r2SCAN meta-GGA run on ErInO3 (P63cm) finished: crystal density = 8.01 g cm⁻³, energy relative to competing phases = 15 meV/atom
r2SCAN meta-GGA run on NaSr3Mg4Rh2 (Pm), wavelength: 633, thickness: 10 finished: b* = 3, C* = 3, solar absorption efficiency of a flat surface = 34 %, T_vis (daylight, 10 nm thick film) = 44 %, spectral width of the hyperbolic region = 0.00 eV, variation of reflectance R with polarisation at 633 nm = 17 points
rev-vdW-DF2 run on CuSbTe (Cmcm) finished: E_f = 0.0 eV/atom
r2SCANh run on VReO6 (P1) finished: magnetization M = 0.0 μB/atom
r2SCAN+rVV10 run on Rb2HfAs2 (Ibam) finished: crystal density = 4.65 g cm⁻³, cohesive energy (E_coh) = 3.72 eV/atom
r2SCAN meta-GGA run on LaZn11 (I41/amd) finished: highest Γ-point phonon frequency without LO–TO splitting = 226 cm^-1, lowest optic-mode frequency ω_opt,min = 60 cm^-1, vibrational frequency of lanthanum moving in phase with its own copies = 109 cm^-1
r2SCAN meta-GGA run on RbTlWO4 (C2/c) finished: crystal density = 6.27 g cm⁻³, energy relative to competing phases = 2 meV/atom, cohesive energy (E_coh) = 5.23 eV/atom
HSE06, of the electrons alone, at long wavelengths run on NaSbO2 (C2/c) finished: birefringence magnitude = 0.190, refractive index n = 1.903
Boltzmann equation in PET-MAD, on a structure that the potential relaxed and DFT didn't, with Pb's mass set to 40 run on PbBeGeO4 (Pnma), temperature: 300, mass of: Pb, mass: 40.0 finished: proportion of lattice thermal conductivity due to intermode tunnelling at 300 K (Boltzmann transport, ML interatomic potential, modified mass for one element) = 8 %, Γ_4ph/Γ_total of heat-carrying modes (300 K, MLIP-based BTE, modified mass for one element) = 6 %, κ-weighted median phonon MFP at 300 K with mass substitution on one element (Boltzmann transport, ML force field) = 25.0 nm
a learned potential, harmonic, on a structure that the potential relaxed and DFT didn't run on Ca3B2AsH9 (P21) finished: MLIP-predicted lowest ω_opt(Γ) (< 0 if imaginary) = 88 cm^-1, ML-potential frequency of the top Gamma-point phonon excluding the LO shift = 2463 cm^-1, lowest cell-doubling zone-boundary phonon frequency (MLIP, imaginary modes shown as negative) = 51 cm^-1, imaginary soft-mode frequency from an ML potential (most negative value, 0 if none) = 0 cm^-1, maximum phonon frequency (machine-learning potential) = 2468 cm^-1, average phonon frequency from a machine-learning interatomic potential = 888 cm^-1
r2SCAN meta-GGA run on potassium bifluoride (KHF2) (Pnnm) finished: E_f = -2.4 eV/atom [expt.: KHF2 (tetragonal, I4/mcm): formation enthalpy = -920.1 kJ/mol (298 K)]
r2SCAN meta-GGA run on YZrNi2H6 (Amm2) finished: mean atomic volume = 8 Å³/atom
GGA-PBEsol run on LiV3Au2H4 (P4/mmm) finished: crystal density = 9.77 g cm⁻³, DOS at the Fermi level = 0.67 per eV per atom
r2SCAN+rVV10 run on TiSnF6 (R-3) finished: E_f = -3.2 eV/atom
r2SCAN meta-GGA run on Ti4ON3 (Pm-3m) finished: crystal density = 5.44 g cm⁻³, cohesive energy (E_coh) = 6.59 eV/atom, DOS at the Fermi level = 0.47 per eV per atom
Boltzmann equation in PET-MAD, on a structure that the potential relaxed and DFT didn't run on calcite-type scandium borate (R-3c), temperature: 300 finished: average lattice thermal conductivity at 300 K from the Boltzmann transport equation with a machine-learned potential = 16.27 W m-1 K-1, lattice thermal conductivity (LTC) along the highest-LTC direction, MLFF-based BTE, 300 K = 16.80 W m-1 K-1, κ_L along the lowest-κ direction at 300 K (MLIP, BTE) = 16.01 W m-1 K-1, max/min LTC anisotropy at 300 K (MLIP-BTE) = 1.05, average isotopically pure lattice thermal conductivity at 300 K (BTE, machine-learning potential) = 16.43 W m-1 K-1, MLIP-BTE average phonon linewidth normalized by frequency at 300 K = 1.2 % [expt.: thermal conductivity = 23 W/(m K) (along c, 300 K, absolute steady-state longitudinal heat flow)]
r2SCAN+rVV10 run on LiCu4As (Cmcm) finished: spectral width of the hyperbolic region = 0.00 eV, C* = 8, perceptual lightness L* = 81, redness (a*) = -1, b* = 8, minimum ħω_p over polarizations = 2.81 eV
PET-OMAD, Reuss's bound at 300 K (on a structure that the potential relaxed and DFT didn't) run on TaOsSb (F-43m) finished: MLFF Reuss bound on the bulk modulus at T = 300 K = 187 GPa
r2SCAN meta-GGA run on LaAsS (Pnma) finished: magnetization M = 0.0 μB/atom
GGA-PBEsol run on Co2CrO6 (C2/m), compare: mixture finished: V_0 (PBEsol) = 9.15 Å³/atom, PBEsol formation enthalpy ΔH_f at 0 K = -1.347 eV/atom, highest PBEsol on-site magnetic moment = 1.26 Bohr magnetons
PBEsol with the coupling to phonons run on Au4PbSb3 (Imm2) finished: electronic specific heat coefficient γ = 10.61 mJ/(mol K²)
HSE06 with spin-orbit coupling run on LiPaP2 (P21/c) finished: computed bandgap energy = 0.5 eV
r2SCAN+rVV10 run on Sc2GeI2 (R-3m) finished: E_f = -1.3 eV/atom
r2SCAN meta-GGA run on K3MgF5 (P4/mmm) finished: static k value = 6
r2SCAN+rVV10 run on Ba3GeSi2O9 (C2/c) finished: computed bandgap energy = 4.7 eV
r2SCAN meta-GGA run on β-NbPt3 finished: crystal density = 17.99 g cm⁻³, energy relative to competing phases = -77 meV/atom, cohesive energy (E_coh) = 6.59 eV/atom, DOS at the Fermi level = 0.40 per eV per atom
r2SCAN meta-GGA run on Cs2TlAlF6 (Fm-3m) (remark: without LO-TO splitting) finished: highest-frequency Γ mode without LO–TO splitting = 538 cm^-1
HSE06 hybrid DFT run on BaHSBr (R3m) finished: computed direct band gap = 5.16 eV
HSE06 hybrid DFT run on Na3MnO4F2 (C2) finished: computed direct band gap = 3.37 eV
r2SCAN+rVV10 run on SrPb3GeSe5 (R3m) finished: magnetization M = 0.0 μB/atom
r2SCAN meta-GGA run on potassium nitrate (KNO3) (P63mc) finished: magnetization M = 0.0 μB/atom
r2SCAN meta-GGA run on SrPb(CO3)2 (R3m) finished: E_f = -2.0 eV/atom